Calculated properties

Formula & Space group & Case & Functional & Result & experimental value \\
\hline
SrFeTeO6 & C2 & - & r2SCAN+U & bulk modulus B 99 GPa & - \\
YBiSe$_3$ & R3m, rhombohedral & (01-18) slab & r2SCAN+rVV10 & surface energy 0.55 J m⁻² & - \\
Li$_2$In$_5$ & P4/mbm, tetragonal & - & DFT (r2SCAN) & formation energy per atom -0.21 eV per atom & - \\
YMg$_2$Pd$_5$ & I4/mmm, tetragonal & (114) slab & DFT (r2SCAN) & surface energy 1.31 J m⁻² & - \\
PrAgAl$_2$ & R-3m, rhombohedral & (10-17) slab & DFT (r2SCAN) & surface energy 1.24 J m⁻² & - \\
BaSm$_2$O$_4$ & Pnma, orthorhombic & - & DFT (r2SCAN) & electronic dielectric permittivity ε$_{el}$ (r2SCAN meta-GGA) 4.15 & - \\
ilmenite NaBiO$_3$ & - & - & r2SCAN+U, quasi-harmonic to first order & α$_V$/3 (300 K, r2SCAN+U) 16.1 10⁻⁶/K; thermodynamic Grüneisen parameter at room temperature from r2SCAN with a Hubbard U correction 1.17; isochoric thermal pressure coefficient γ$_V$ at room temperature from r2SCAN with a Hubbard U correction 2.74 MPa/K; coefficient of linear thermal expansion (CLTE) in the a direction at room temperature calculated with r²SCAN+U 9.2 10⁻⁶/K; b-axis thermal expansion coefficient at room temperature (r2SCAN+U) 9.2 10⁻⁶/K; c-axis thermal expansion coefficient at room temperature (r2SCAN+U) 29.9 10⁻⁶/K & - \\
wurtzite CdS & P6$_3$mc, hexagonal & - & Boltzmann equation in r2SCAN+rVV10 & Wigner coherence term as a fraction of the total lattice thermal conductivity at room temperature (r2SCAN, Boltzmann transport) 0.42 %; ratio of largest to smallest principal lattice thermal conductivity at room temperature from the phonon Boltzmann equation at the r²SCAN level 1.08; minimum principal component of κ$_{ph}$(300 K) from the BTE at the r²SCAN level 10.42 W/m·K; mean relative phonon linewidth at room temperature (dispersion-corrected r2SCAN) 0.9 %; κ$_l$,avg (300 K, phonon BTE, r2SCAN) 10.70 W/m·K & thermal conductivity = 15.9 W/(m K) (287 K) \\
rock-salt CaO & Fm-3m & - & DFT (r2SCAN) & electronic dielectric permittivity ε$_{el}$ (r2SCAN meta-GGA) 3.53 & electronic permittivity = 3.27 \\
FeIr$_2$ & Immm, orthorhombic & - & phonons alone in PBEsol, with the spins held in order, at 300 K & electron MFP for e-ph scattering ℓ$_e$-ph(300 K) 4.9 nm; phonon-limited electrical resistivity at room temperature 14.26 uOhm cm & - \\
Mg2GeO4 & Pnma & - & r2SCAN+rVV10 & bulk modulus B 127 GPa & bulk modulus = 124.6 GPa (powder, synchrotron XRD in a diamond-anvil cell) \\
orthorhombic BaI$_2$ & - & - & optB86b-vdW & ρ$_{calc}$ 5.25 g/cm^3; energy above the convex hull of competing phases -277 meV/atom & density = 5.15 g/cm³ (orthorhombic, 298 K) \\